First-principles data

| Compound | Symmetry | Case | Functional | Result | measured |
|---|---|---|---|---|---|
| CsReF4 | I4/mcm | - | hybrid DFT (HSE06) | computed band gap E_g 3.32 eV | - |
| NaBa2PuO6 | P21/c | - | DFT (r2SCAN) | ΔH_f -2.80 eV atom⁻¹ | - |
| Ta3RhC2 | P63/mmc | - | DFT (r2SCAN) | density ρ 14.28 g/cm³; energy above the lowest-energy combination of other phases 86 meV atom⁻¹; atomisation energy per atom 8.04 eV atom⁻¹; density of states at the Fermi level 0.36 per eV per atom | - |
| Np2Zn17 | R-3m | - | DFT (r2SCAN) | atomic volume 15.8 Å3/atom | - |
| FeOF | Pca21 | double counting: following, kelvin: 600 | PBEsol+DMFT at 600 K | relative DMFT spectral weight of the magnetic ions at the poorer gap edge (taken as 0 for no gap or a gap set by a wide band) 40 % | - |
| TbInF6 | Fm-3m | - | DFT (r2SCAN) | density ρ 4.17 g/cm³; energy above the lowest-energy combination of other phases 66 meV atom⁻¹ | - |
| K2ScCrO4 | R-3m | - | r²SCAN+U | density ρ 3.87 g/cm³; energy above the lowest-energy combination of other phases 14 meV atom⁻¹ | - |
| BaPoF4 | I4/mcm | - | DFT (r2SCAN) | density ρ 5.88 g/cm³; energy above the lowest-energy combination of other phases 172 meV atom⁻¹; atomisation energy per atom 4.24 eV atom⁻¹ | - |
| Na4Fe2OsAs4 | I-42m | - | r²SCAN+rVV10 | ΔH_f -0.32 eV atom⁻¹ | - |
| Cs2AgAu | Fm-3m | - | r²SCAN+rVV10 | ΔH_f -0.08 eV atom⁻¹ | - |
| Cs5Au3Sn2 | P-4 | - | DFT (r2SCAN) | ΔH_f -0.32 eV atom⁻¹ | - |
| MnFeRe2O8 | P1 | - | r²SCAN+U | ΔH_f -1.83 eV atom⁻¹ | - |
| ordered Sn0.5Ge0.5Te | R3m | - | r²SCAN+rVV10 | density ρ 6.27 g/cm³; energy above the lowest-energy combination of other phases 28 meV atom⁻¹; atomisation energy per atom 3.28 eV atom⁻¹ | - |
| LiTi2Pt3As3 | Cm | - | DFT (r2SCAN) | ΔH_f -0.87 eV atom⁻¹ | - |
| SrTh2O4(O2) | P63/mmc | - | DD-r²SCANH with spin-orbit coupling | lowest direct band-to-band transition energy minus band gap in DD-r2SCANH 0.24 eV | - |
| NbSBr | I-4m2 | - | r²SCAN+rVV10 | density ρ 5.06 g/cm³; energy above the lowest-energy combination of other phases 29 meV atom⁻¹; atomisation energy per atom 5.02 eV atom⁻¹ | - |
| BiCdSe2Cl | Pnma | - | hybrid DFT (HSE06) | computed E_g^dir 2.33 eV | - |
| RaBaHf2O6 | Fm-3m | - | DFT (r2SCAN) | computed band gap E_g 4.20 eV | - |
| Na2BaW2O8 | P-3 | - | DFT (r2SCAN) | ΔH_f -2.50 eV atom⁻¹ | - |
| NaHP2O6 | P1 | - | hybrid DFT (HSE06) | atomic volume 14.9 Å3/atom | - |
| FrTlI2Br2 | C2/c | - | r²SCAN+rVV10 | atomic volume 45.8 Å3/atom | - |
| CdFeF6 | C2 | - | r²SCAN+U | atomic volume 13.3 Å3/atom | - |
| InS | I4/mcm | - | r²SCAN+rVV10 | density ρ 4.91 g/cm³; energy above the lowest-energy combination of other phases 132 meV atom⁻¹; atomisation energy per atom 3.44 eV atom⁻¹ | InS (Pnnm): density = 5.18 g/cm³ |
| CuFeSiO4 | I-4 | - | r²SCAN+U | atomic volume 12.3 Å3/atom | - |
| NaCuSe2 | I-4m2 | - | hybrid DFT (HSE06) | ΔH_f -0.51 eV atom⁻¹ | - |
| Li2SiO3 | C2/m | - | DFT (r2SCAN) | compression modulus 151 GPa | - |
| RbCeTe2 | R-3m | - | r²SCAN+rVV10 | atomic volume 39.7 Å3/atom | volume = 39.57 Å³/atom (diffraction) |
| BaTiWN4 | I-4 | - | hybrid DFT (HSE06) | computed band gap E_g 2.96 eV | - |
| CaYAlO4 | C2/m | - | DFT (r2SCAN) | ΔH_f -3.51 eV atom⁻¹ | - |
| LiMnFeO3 | C222 | - | r²SCAN+U | net magnetic moment μ 0.00 μ_B/atom | - |
| LuAlO3 | Pnma | - | r²SCAN+D3 | net magnetic moment μ 0.00 μ_B/atom | - |
| Na2MnGeO4 | Pc | - | hybrid DFT (HSE06) | computed band gap E_g 3.30 eV | - |